r²SCAN-L predicts that tetragonal Nb3Cu2Al in No. 123 has a volume of 15.5 Å³/atom.
WC predicts that monoclinic TaMoW2 in No. 10 (remark: doubtful: it includes the strain energy of another functional's geometry) has an energy of formation of -0.08 eV/atom.
r²SCAN+rVV10 gives triclinic RbScZnBr3Cl3 in No. 1 (remark: doubtful) a hole mass (harmonic mean over directions) of 2.110 m_e.
PET-MAD-S 1.6 (machine-learned potential) predicts that B20 RuSi (-3% biaxial strain in the (111) plane) has an energy relative to the unstrained cell of 24.92 meV/atom and a mean in-plane stress, positive in tension of -10.46 GPa.
HSE06 predicts that monoclinic Cd6Te3S2Se in No. 8 has an energy of formation of -0.67 eV/atom.
HSE06 predicts that tetragonal Rh2LiSi2 in No. 127 has an energy of formation of -0.93 eV/atom.
PET-OMat-S (machine-learned potential) predicts that tetragonal Ti2Cd in No. 139 has a volume of 18.5 Å³/atom. Measurements on Ti2Cd (I4/mmm) find a volume of 18.36 Å³/atom (diffraction).
r²SCAN gives trigonal CdZn7S8 in No. 156 (remark: doubtful) a lattice thermal conductivity along the c axis at 300 K of 9.832 W/(m K).
PBEsol+D3(BJ) gives Cu2POF5 in Imm2 a mean electron mass of 0.67 m_e.
LDA predicts that tetragonal Pd2SSe in No. 115 has a lowest optical phonon at the zone centre (negative if imaginary) of 101.2 cm⁻¹.
r²SCAN+rVV10 predicts that TiVC2 in R3m has a density of states within about 0.2 eV of the Fermi level of 0.580 states/eV per atom and a mean Fermi velocity of 2.457 10⁵ m/s.
rVV10 predicts that monoclinic PoTeSe4 in No. 10 (+5.4% shear strain between [100] and [010]) (remark: without LO-TO splitting) has a top optical phonon of 194 cm-1.
HSE06 gives monoclinic Na2NiZnO4 in No. 10 (+2.4% uniaxial strain along [100]) (remark: doubtful) a calculated smallest direct gap of 1.325 eV.
N12 predicts that orthorhombic In4NP2Bi in No. 25 has a bulk modulus of 62 GPa.
LDA+U predicts that tetragonal Mg2CdZnTe4 in No. 115 (+3% biaxial strain in the (110) plane) has an energy relative to the unstrained cell of 7.184 meV/atom and a mean in-plane stress, positive in tension of 1.199 GPa.
MACE-MPA-0 (machine-learned potential) predicts that tetragonal MoRh2Cu in No. 139 has a bulk modulus of 242 GPa.